First-principles data

compound  space group  method  result  measured
KAgF4  I4/mcm  r2SCAN+rVV10  volume per atom 15.9 Å³ per atom  volume 16.17 Å³/atom (diffraction)
LiCa4B3N6  Im-3m  DD-r2SCANH  computed energy gap 4.31 eV  -